Calculated properties

NiCoRuFe (#69) by HSE06 => net magnetic moment 1.79 μB per atom
Ag4Cu (C2/c), (001) surface, 9.2 Å film by r2SCAN+rVV10 => work function 4.56 eV
PdGaAl (I4mm), (100) surface, 6.7 Å film by PBEsol => density of states within about 0.2 eV of the Fermi level 0.395 states/eV per atom
L12 FeNi$_3$ (#221), rhodium on the iron site, site fraction 1/8 by r2SCAN+rVV10 => substitution energy 0.86 eV
Sn$_8$PtPd$_5$ (#10) by PBEsol => mean distance from Pt to its 8 nearest neighbours 2.757 Å, mean distance from Pd to its 8 nearest neighbours 2.759 Å
Mg5Sc6Al (Cmmm) by MS-PBEl => density of states within about 0.4 eV of the Fermi level 0.879 states/eV per atom
2H β-GaSe by DD-PBE0 => calculated widest gap near the Fermi level 1.860 eV, calculated gap between filled and empty levels 1.860 eV [lab value: band gap = 2.0 eV]
In3Ga2Te5 (C2/m), neutral Te-on-In antisite (site 2 of 2), 30-atom cell by r2SCAN => density of states within about 0.4 eV of the Fermi level 0.405 states/eV per atom